Calculated properties

wurtzite aluminum antimonide by LDA → C33 116.7 GPa, C44 23.95 GPa
In2CuP (space group Cmcm) by PET-OMat-S (machine-learned potential) → lowest Γ-point phonon frequency excluding acoustic modes (imaginary reported as negative) 44.53 cm^-1
SnGe (space group P63mc) by MACE-MPA-0 (machine-learned potential) → lowest Γ-point phonon frequency excluding acoustic modes (imaginary reported as negative) 48.46 cm^-1
enargite-type copper thiophosphate, sheared by +6.75% between the [100] and [001] axes by PBE0 → calculated Eg (direct) 3.010 eV
Ge3Si5 (space group Pmm2), +3% biaxial strain in the (001) plane, other dimensions held by PET-OMat-S (machine-learned potential) (remark: without LO-TO splitting) → top zone-centre optical mode 451 cm^-1
HfZrNb2O8 (space group P2/m, no. 10), -0.8% uniaxial deformation along [001] by PET-OMat-S (machine-learned potential) → atomic volume 10.8 Å³/atom
TiTa2NbO8 (space group Immm, no. 71), +2% uniaxial deformation along [100] by PET-OMat-S (machine-learned potential) → atomic volume 11.9 Å³/atom
SnZnO2 (space group P4mm, no. 99), P = 0.5 GPa by PBE+D3(BJ) → calculated Eg (direct) 1.702 eV
PZT 50/50 (space group P4/mmm, no. 123) by WC (remark: doubtful) → electron effective mass m* 0.75 mₑ
AlB3N2P2 (space group P3m1, no. 156), (0001) biaxial strain, ε = -2.4% by PBE+D3(BJ) → calculated electronic band gap 0.00 eV
vanadium dioxide (space group Fm-3m, no. 225), P = 6 GPa by PBEsol → lattice constant a 4.666 angstrom, ρ 5.425 g/cm³, mean NN distance 2.020 angstrom; vs experiment: VO2 (P21/c) at ambient pressure: density 4.65 g/cm³ (specific gravity)
InSbSTe2 (space group R3m, no. 160), using the BiSbSTe2 cell parameters by r2SCAN → calculated electronic band gap 0.43 eV
CuAl3 (space group Cmmm) by PBE → B0 93 GPa
YScAlN3 (space group Imm2) by optB88-vdW → calculated Eg (direct) 1.214 eV
VNbC2 (space group Imma, no. 74) by r2SCAN → ρ 6.849 g/cm³, mean NN distance 2.145 angstrom, lattice constant a 6.136 angstrom, lattice parameter b 8.674 angstrom, length of lattice vector c 6.117 angstrom
Hf3WSi2 (space group C2, no. 5) by LAK → atomic volume 17.7 Å³/atom
wurtzite InN (space group P63mc), +1.5% biaxial strain in the (0001) plane by PBE+D3(BJ) → lowest Γ-point phonon frequency excluding acoustic modes (imaginary reported as negative) 80.15 cm^-1
Na2MgGeO4 (space group C2/m, no. 12), (001) biaxial strain, ε = -1.5% by PBEsol → lattice constant a 10.65 angstrom, lattice parameter b 2.944 angstrom, length of lattice vector c 5.207 angstrom, ρ 4.272 g/cm³, mean NN distance 2.037 angstrom, d_min(Ge–first shell) 1.892 angstrom
Zr3MnNi2Si6 (space group Immm, no. 71) by PBE → maximum atom-resolved spin moment 0.000 μB
Ga2AlAs3 (space group Imm2, no. 44), +0.8% uniaxial deformation along [010] by vdW-DF-C09 → calculated Eg (direct) 0.884 eV
Li3BiS3 (space group R3c, no. 161) by PBEsol → lowest Γ-point phonon frequency excluding acoustic modes (imaginary reported as negative) 54.74 cm^-1, average electronic part of the relative permittivity 6.419
Pb4Bi2O9 (space group P-3m1, no. 164), using the Pb4Nb2O9 cell parameters by SCAN → electronic DOS in a window of about ±0.4 eV centered on the Fermi energy 0.100 states/eV per atom
W3TaSi8 (space group P2/m) by PBEsol → electronic DOS in a window of about ±0.4 eV centered on the Fermi energy 0.228 states/eV per atom
CdZnS2 (space group P-4m2), +2.25% biaxial strain in the (001) plane, other dimensions held by PBEsol → E_strained − E_unstrained 8.838 meV/atom, mean biaxial stress (tension positive) 3.011 GPa
iron (space group Fm-3m, no. 225) by MACE-MPA-0 (machine-learned potential) → atomic volume 10.3 Å³/atom; vs experiment: volume 11.58 Å³/atom (diffraction)
Pt (space group Fm-3m) by LAK → atomic volume 16.1 Å³/atom; vs experiment: volume 15.08 Å³/atom (diffraction)
Fe3PdPtNi (space group P3m1, no. 156) by PBE → electronic DOS in a window of about ±0.2 eV centered on the Fermi energy 0.567 states/eV per atom, electron spin polarization in an energy window around EF -49.55 %, maximum atom-resolved spin moment 2.803 μB
Zr2VCN2 (space group P-3m1, no. 164), using the Ti2VCN2 cell parameters by PBEsol (remark: doubtful) → electronic DOS in a window of about ±0.2 eV centered on the Fermi energy 0.326 states/eV per atom
InGa3AsSb3 (space group R3m, no. 160) by PET-OMAD-S (machine-learned potential) → G_Hill 25.71 GPa, modulus of elasticity (Hill average) 65.67 GPa, C11 87.94 GPa, C12 31.48 GPa, C13 27.34 GPa, C33 94.08 GPa
Pb2Cd2SeTe3 (space group Pmmm, no. 47) by PBEsol (remark: doubtful) → electronic DOS in a window of about ±0.2 eV centered on the Fermi energy 0.213 states/eV per atom
Na2BiSbO6 (space group R3) by PBE+D3(BJ) → electron effective mass m* 0.42 mₑ
Pb2TiSnO6 (space group Pmm2, no. 25), (001) biaxial strain, ε = +1.5% by HSE06 → calculated Eg (direct) 3.363 eV